Simulation summary

Calculations on RbSb (space group P21/c) with r2SCAN meta-GGA yield a lattice constant a of 7.455 Å, a lattice constant b of 7.213 Å, a lattice constant c of 13.96 Å, a density of 4.020 g/cm³, a mean distance to the nearest neighbour of 3.280 Å and a β of the conventional cell of 114.1 °. As measured, it has a = 7.357, b = 7.134, c = 13.793 Å (293 K, X-ray diffraction, on the paper's own axes). As measured, RbSb (P212121) has a density of 4.08 g/cm³ (X-ray). Calculations on O incorporated on the N sublattice (O_N) in Co3CdN (space group Pm-3m) (12.5% O doping) with r2SCAN meta-GGA yield a density of states within about 0.4 eV of the Fermi level of 0.672 states/eV per atom, a spin polarisation near the Fermi level of -70.50 %, a net spin moment of the cell of 30.25 μB and a largest spin moment on one atom of 1.283 μB. Calculations on Pd3Te4 (space group R-3m) with r2SCAN meta-GGA yield a density of states within about 0.2 eV of the Fermi level of 0.388 states/eV per atom. With sX-LDA, we obtain for La4AuAg2Ga (space group R-3m) a theoretical band gap of 0.00 eV. With HSE06 hybrid DFT, we obtain for Hg3ZrSe2Br6 (space group P21/c) a shortest distance between two atoms of 2.522 Å. With BEEF-vdW, we obtain for CsKMgCdSb2 (space group Pmm2) a volume of 36.6 Å³ per atom. Calculations on Hg2SiGeO6 (space group R-3) with DFT-LDA yield a theoretical band gap of 0.72 eV. Calculations on a neutral missing Cu atom (v_Cu) in Ti2PtCu (space group P4/mmm) (32-atom simulation cell) with DFT (PBEsol) yield a density of states within about 0.4 eV of the Fermi level of 1.111 states/eV per atom. With DFT-LDA, we obtain for Mg substituting for Zn (site 3 of 3) in Zn2SiO4-V (space group Imma) (1 in 8) (remark: doubtful: it includes the strain energy of another functional's geometry) a substitution energy of -3.20 eV. Calculations on Co incorporated on the Ni sublattice (Co_Ni) (site 2 of 3) in Ni6Sb (space group P4/mmm) (substitution level 1/24) with DFT (PBEsol) yield a density of states within about 0.4 eV of the Fermi level of 1.275 states/eV per atom, a spin polarisation near the Fermi level of -35.19 %, a net spin moment of the cell of 9.135 μB and a largest spin moment on one atom of 1.841 μB. Calculations on YGeS (space group I4/mmm) with rev-vdW-DF2 (remark: doubtful: it includes the strain energy of another functional's geometry) yield a formation energy of -1.51 eV per atom. Calculations on a (11-20)-oriented Ti2AlC surface (space group R3m) (7.6 Å thick layer) with HISS yield a work function of 2.97 eV. With DFT (PBEsol), we obtain for a neutral V vacancy (next to 2 C and 4 N) in Ti4V3C2N5 (space group P-1) (28-atom cell) a density of states within about 0.4 eV of the Fermi level of 0.388 states/eV per atom. Calculations on Ga incorporated on the Cd sublattice (Ga_Cd) in Mg2CdZn2O5 (space group C2) (substitution level 1/4) with r2SCAN+rVV10 yield a theoretical widest gap near the Fermi level of 1.794 eV and a theoretical gap between filled and empty levels of 0.000 eV. Calculations on a sheet of Hf2TiSe6 with optB86b-vdW yield an electron affinity of 5.34 eV. Calculations on Ca3HfPd4 (space group P4/mmm) with r2SCAN meta-GGA yield a lattice constant a of 3.414 Å and a lattice constant c of 14.30 Å. With PET-MAD-S 1.6 (machine-learned potential), we obtain for Ge incorporated on the Mo sublattice (Ge_Mo) in A15 Mo3Sn (space group Pm-3n) (substitution level 1/24) a substitution energy of 1.56 eV. Calculations on the (101) surface of HfMoN (space group P4/nmm) (8.8 Å film) with HSE06 hybrid DFT yield a work function of 4.34 eV. With r2SCAN+SOC, we obtain for a neutral C vacancy (next to 4 Nb and 2 Ti) in Ti5Nb3C2N6 (space group Pm) (32-atom cell, from the pure elements) (remark: doubtful: it includes the strain energy of another functional's geometry) a formation energy of 0.80 eV. With DFT (PBEsol), we obtain for LiTaNb2O8 (space group P-1) a transverse speed of sound in a polycrystal of 3.158 km/s and an elastic Debye temperature of 464.6 K. Calculations on a neutral missing O atom (v_O) (site 1 of 3) in BaGeAs2O8 (space group C2/m) (36-atom supercell, referenced to the pure elements) with HSE06 hybrid DFT (remark: doubtful: two programs disagree under PBEsol) yield a formation energy of 2.32 eV. With r2SCAN meta-GGA, we obtain for Si incorporated on the C sublattice (Si_C) (5-fold site) in Ti2Al2Hf2C5 (space group R-3m) (substitution level 1/15) (remark: doubtful: the cells may differ in a second way, such as a distortion that only some of them made, so their differences needn't come from the stated change) a density of states within about 0.4 eV of the Fermi level of 0.275 states/eV per atom. Calculations on the (001) surface of HgSn3SbAs (space group P21/m) (8.9 Å film) with DFT (PBEsol) yield a density of states within about 0.2 eV of the Fermi level of 0.484 states/eV per atom. With r2SCAN+SOC, we obtain for Hf10Ga6C (space group P-31m) a density of states within about 0.4 eV of the Fermi level of 0.612 states/eV per atom. With r2SCAN meta-GGA, we obtain for a neutral Ti-on-W antisite (Ti_W) in TiWB2 (space group Amm2) (28-atom supercell, referenced to the pure elements) a formation energy of -0.73 eV. Calculations on P incorporated on the Cu sublattice (P_Cu) in rhombohedral LaCuO3 (substitution level 1/8) with r2SCAN meta-GGA yield a lattice constant a of 5.494 Å, a lattice constant c of 13.15 Å, a mean distance from the doped site to its 6 nearest neighbours of 1.714 Å and a change in volume per atom of 0.013 %. With DFT-LDA, we obtain for a neutral missing Ca atom (v_Ca) in CaCu2Zn2 (space group I4/mmm) (25-atom simulation cell) a density of states within about 0.4 eV of the Fermi level of 0.423 states/eV per atom. Calculations on a (001)-oriented rock salt chromium(III) nitride surface (4.1 Å thick layer) with PBEsol+SOC (remark: not the ground state; doubtful) yield a net magnetic moment of 0.65 μB per atom. Calculations on Ta incorporated on the Nb sublattice (Ta_Nb) in NbW6Mo (space group P4/mmm) (substitution level 1/4) with vdW-DF2 (remark: doubtful: it includes the strain energy of another functional's geometry) yield a substitution energy of -0.06 eV. With SG4, we obtain for Mo2Al2B7C (space group P1) (middle pair) (remark: doubtful: it includes the strain energy of another functional's geometry) an interaction energy of the pair (negative for attraction) of 0.009 eV. With r2SCAN+SOC, we obtain for neutral H at an interstitial site (H_i) in Y3PtZn2 (space group P-3m1) (36-atom supercell, referenced to the pure elements) (remark: doubtful: it includes the strain energy of another functional's geometry) a formation energy of -0.18 eV. With vdW-DF-cx, we obtain for Ge incorporated on the Ga sublattice (Ge_Ga) in BaSr2GaO4F (space group I4/mcm) (substitution level 1/4) (remark: doubtful: the moment doesn't fit the electron count, so bands are partly filled on this k-mesh) a theoretical widest gap near the Fermi level of 3.190 eV and a theoretical gap between filled and empty levels of 0.000 eV.